DFT results

- AuAgHg2 (Pmm2), biaxial ε_∥ = -2.25%, (001) plane: DFT (PBEsol) volume 18.6 Å³/atom
- AgCuAl (C2/m), biaxial ε_∥ = +1.5%, (001) plane: DFT (PBEsol) volume 14.4 Å³/atom
- beta-Sn3N4 (P63/m): r2SCAN meta-GGA volume 16.7 Å³/atom
- Mg2SnSiN4 (I-4), biaxial ε_∥ = +1%, (001) plane: PET-OMAD-S (machine-learned potential) volume 12.3 Å³/atom
- Fe2Se3O9 (P63/m): PBE+U volume 15.4 Å³/atom; vs lab value: volume = 14.04 Å³/atom (293 K, diffraction)
- Sc3LaN (Pm-3m): rSCAN volume 20.2 Å³/atom
- PbGe2Te3 (P-3m1), biaxial ε_∥ = +1%, (0001) plane: DFT (PBE) volume 30.0 Å³/atom
- In2GaAl2Sb5 (Imm2): MACE-MPA-0 (machine-learned potential) volume 32.2 Å³/atom